DFT results

Formula	Symmetry	Case	Method	Result	experimental value
indium(III) phosphide (InP)	I4/m, tetragonal	P = 2 GPa	DFT-PBEsol	volume 20.4 Å³/atom	InP (F-43m) at ambient pressure: volume 25.41 Å³/atom (diffraction)
NiSr$_{2}$I$_{6}$	C2/m, monoclinic	-	DFT-r2SCAN	hole mass (harmonic mean over directions) 1.162 m_e; largest spin moment on one atom 1.487 μB	-